Formula, Space group, experimental value, Method, Result
K3Mg2PbBi3, P2/c, -, r2SCAN+rVV10, net magnetization 0.0 μB per atom
RaMnO2, C2/c, -, r2SCAN+U, computed energy gap 1.4 eV
ScCo6SiP3, P-6m2, -, r2SCAN, enthalpy of formation -0.7 eV/atom
CsPdThCl7, Pm, -, r2SCAN+rVV10, enthalpy of formation -1.9 eV/atom
V6PdSi, Pm-3, -, r2SCAN, cell volume per atom 13 Å3/atom
Na3TeF7, Cm, -, r2SCAN+rVV10, modulus of rigidity (G) 16 GPa; E 43 GPa
CuFeCl6, P2/m, -, r2SCAN+U, net magnetization 0.0 μB per atom
NaNi3O5, P2_1/m, -, r2SCAN+U, computed energy gap 0.0 eV
BaCu2TiSe4, P2/c, -, "r2SCAN, Reuss's bound at 300 K", Reuss bulk modulus KR at room temperature (r2SCAN) 34.4 GPa
Li2Mn4Au3, Aem2, -, r2SCAN, net magnetization 0.0 μB per atom
TaNbNi2Si2, Pmn2_1, -, PBE, net magnetization 0.0 μB per atom
Sc3RuC4, Immm, -, PBE, modulus of rigidity (G) 112 GPa; E 279 GPa
LiBC4N4, P-43m, "density = 1.228 g/cm³ (cubic, calculated from X-ray cell)", r2SCAN, ρ 1.22 g/cm³; decomposition energy (negative if stable) 442 meV per atom; cohesion energy 5.77 eV/atom
KCo2ScS4, P-3m1, -, r2SCAN+rVV10, cell volume per atom 20 Å3/atom
K2SrP4O12, I-4, "density = 2.838 g/cm³ (tetragonal, X-ray diffraction)", r2SCAN, ρ 2.84 g/cm³; decomposition energy (negative if stable) -13 meV per atom; cohesion energy 5.29 eV/atom
MnVO3, P-1, -, r2SCAN+U, enthalpy of formation -2.3 eV/atom
Cs3Ag3C16Cl6, Pm, -, r2SCAN+rVV10, enthalpy of formation -0.6 eV/atom
LaPd2, Fd-3m, -, PBE, ρ 9.54 g/cm³; decomposition energy (negative if stable) 42 meV per atom; cohesion energy 4.67 eV/atom; electronic density of states at the Fermi level N(EF) 0.40 per eV per atom
CaScSiB7, Pmc2_1, -, r2SCAN, net magnetization 0.0 μB per atom
Li9Fe5O14, C2/m, -, r2SCAN+U, cell volume per atom 9 Å3/atom
AgI2, R-3m, -, r2SCAN+rVV10, net magnetization 0.0 μB per atom
Tl3TaS4, P-43m, Tl3TaS4 (I-43m): volume = 28.20 Å³/atom (diffraction), r2SCAN, cell volume per atom 36 Å3/atom
Ti2InB2, P-6m2, -, r2SCAN, ρ 5.98 g/cm³; decomposition energy (negative if stable) -24 meV per atom; cohesion energy 5.63 eV/atom; electronic density of states at the Fermi level N(EF) 0.27 per eV per atom
Sn2O2F9, Immm, -, PBE, net magnetization 0.1 μB per atom